Calculated properties

With DFT-r2SCAN, we obtain for Sc4Bi2N3 (P-3m1, trigonal) an average volume per atom of 17 Å3/atom.

With DFT-r2SCAN, we obtain for BeNiCo2Si4 (R-3m, rhombohedral) an average volume per atom of 12 Å3/atom.

Calculations on Al6ZnAs4Se4 (F-43m, cubic) with r²SCAN+rVV10 yield an average volume per atom of 23 Å3/atom.

With r²SCAN+rVV10, we obtain for Rb4Sn2Te7 (C2/c) an average volume per atom of 42 Å3/atom.

Calculations on cubic double perovskite barium zinc tungstate with r²SCAN+rVV10 yield an average volume per atom of 13 Å3/atom. Experiment gives Ba2ZnWO6 (Fm-3m) a volume of 13.37 Å³/atom (diffraction).

With DFT-r2SCAN, we obtain for Sc6V24C25 (P1) an average volume per atom of 10 Å3/atom.

Calculations on AgS2 (P2_1/c, monoclinic) with r²SCAN+rVV10 yield an average volume per atom of 21 Å3/atom.

With DFT-r2SCAN, we obtain for Ag4TeS5 (I4/m, tetragonal) an average volume per atom of 19 Å3/atom.